{"compound": "orthorhombic Pd2RuTiSi8", "space_group": "Cmmm", "system": "at 12 GPa", "method": "DFT (PBE)", "density of states within about 0.4 eV of the Fermi energy [states/eV per atom]": 0.339}
{"compound": "Heusler SnCo2Zr", "space_group": "Fm-3m", "method": "DFT (PBEsol)", "density of states within about 0.2 eV of the Fermi energy [states/eV per atom]": 0.327, "average v_F [10⁵ m/s]": 3.410, "near-E_F spin polarization [%]": 43.14, "Voigt–Reuss–Hill shear modulus [GPa]": 82.68, "E_VRH [GPa]": 214.0, "elastic tensor component C11 [GPa]": 262.0}
{"compound": "tetragonal ZnCd2S2Se", "space_group": "I-4m2", "system": "+0.5% isotropic strain within the (001) plane", "method": "Stillinger-Weber (force field)", "remark": "without LO-TO splitting", "highest phonon wavenumber at q = 0 (without LO–TO splitting) [1/cm]": 430}
{"compound": "tetragonal TaTiSr2O6", "space_group": "P4/mmm", "system": "-0.75% isotropic strain within the (001) plane", "method": "PET-MAD-S 1.6 (machine-learned potential)", "mean atomic volume [Å^3/atom]": 12.4}
{"compound": "rhombohedral CoH3", "space_group": "R-3c", "method": "PET-OMat-S (machine-learned potential)", "enthalpy of formation [eV/atom]": 0.29}
{"compound": "RuGeO4", "space_group": "Cmmm", "method": "DFT (PBEsol)", "remark": "doubtful: it includes the strain energy of another functional's geometry", "enthalpy of formation [eV/atom]": -1.36}
{"compound": "orthorhombic SnZrPb2O6", "space_group": "Amm2", "system": "ε_biax = +2% in the (001) plane, all other strains zero", "method": "MACE-MPA-0 (machine-learned potential)", "energy difference ΔE with respect to the unstrained lattice [meV atom⁻¹]": 10.09, "⟨σ_∥⟩ (tension positive) [GPa]": 5.173}
{"compound": "Ba2FeNbO6", "space_group": "P4/mmm", "system": "+1% biaxial strain in the (001) plane", "method": "PET-OMat-S (machine-learned potential)", "energy difference ΔE with respect to the unstrained lattice [meV atom⁻¹]": 2.441, "⟨σ_∥⟩ (tension positive) [GPa]": 2.730}
{"compound": "cubic SnHgAg2", "space_group": "F-43m", "method": "DFT (r2SCAN)", "mean atomic volume [Å^3/atom]": 21.1}
{"compound": "trigonal Be5CdS3Te3", "space_group": "P3m1", "method": "PET-OMAD-S (machine-learned potential)", "enthalpy of formation [eV/atom]": -0.54}
{"compound": "orthorhombic GaAlPBi", "space_group": "Pmm2", "system": "lattice fixed to that of GaAlPSb", "method": "PET-OMat-S (machine-learned potential)", "Voigt–Reuss–Hill shear modulus [GPa]": 31.36, "E_VRH [GPa]": 81.19, "VRH Poisson's ratio": 0.294, "longitudinal wave velocity of the polycrystalline aggregate [km s⁻¹]": 4.407, "transverse elastic wave velocity in the polycrystal [km s⁻¹]": 2.379, "θ_D from elastic constants [K]": 269.6}
{"compound": "TaWS4", "system": "sheet, +1.5% uniaxial strain in its plane, at right angles to a shortest lattice vector", "method": "DFT (PBE)", "remark": "without LO-TO splitting", "highest phonon wavenumber at q = 0 (without LO–TO splitting) [1/cm]": 392}
{"compound": "hexagonal GaTe", "space_group": "P63/mmc", "measured": "GaTe (C2/m): volume 29.94 Å³/atom (diffraction)", "method": "PBE+D3(BJ)", "mean atomic volume [Å^3/atom]": 30.0}
{"compound": "trigonal Sn2AlAu", "space_group": "P-3m1", "method": "DFT (PBEsol)", "theoretical band-gap energy [eV]": 0.00}
{"compound": "β-In2Se3", "space_group": "R-3m", "measured": "volume 27.85 Å³/atom (diffraction)", "method": "DFT (LDA)", "mean atomic volume [Å^3/atom]": 24.4}
{"compound": "trigonal TiSiO4", "space_group": "P-3m1", "method": "PBE+U", "effective mass of electrons [m_0]": 1.40}
{"compound": "orthorhombic Co2Rb3O4", "space_group": "Cmcm", "method": "PBE+U", "unit cell dimension a [Å]": 6.331, "lattice parameter b [Å]": 9.780, "lattice parameter c [Å]": 10.81}
{"compound": "tetragonal CaLi2GeO4", "space_group": "I-42m", "system": "-1% isotropic strain within the (001) plane", "method": "DFT (PBE)", "effective mass of electrons [m_0]": 0.48}
{"compound": "trigonal Al2GaN3", "space_group": "P3m1", "system": "-1% isotropic strain within the (11-20) plane", "method": "DFT (PBEsol)", "energy difference ΔE with respect to the unstrained lattice [meV atom⁻¹]": 3.040, "⟨σ_∥⟩ (tension positive) [GPa]": -4.453}
{"compound": "rhombohedral GaB12C2", "space_group": "R-3m", "system": "+2.4% [0001] uniaxial strain, lateral dimensions fixed", "method": "DFT (PBEsol)", "energy difference ΔE with respect to the unstrained lattice [meV atom⁻¹]": 5.888, "tension-positive uniaxial stress [GPa]": 10.45}
{"compound": "InBP2", "space_group": "P-4m2", "method": "PBE+D3", "remark": "doubtful: it includes the strain energy of another functional's geometry", "enthalpy of formation [eV/atom]": 0.02}
{"compound": "ordered W0.5Mo0.5S1.5Se0.5", "system": "nanosheet", "method": "DFT (r2SCAN)", "remark": "doubtful", "IP [eV]": 6.05}
{"compound": "orthorhombic ordered MgS0.5Se0.5", "space_group": "Pmn21", "method": "DFT (PBEsol)", "remark": "without LO-TO splitting", "highest phonon wavenumber at q = 0 (without LO–TO splitting) [1/cm]": 341}
{"compound": "Cs2NaInF6", "space_group": "Fm-3m", "method": "DFT (PBEsol)", "lowest optical phonon frequency at Γ (imaginary shown as negative) [1/cm]": 69.55, "mean electronic dielectric constant ε_∞": 2.381, "directionally averaged long-wavelength refractive index": 1.543, "double refraction (n_e − n_o)": 0.000}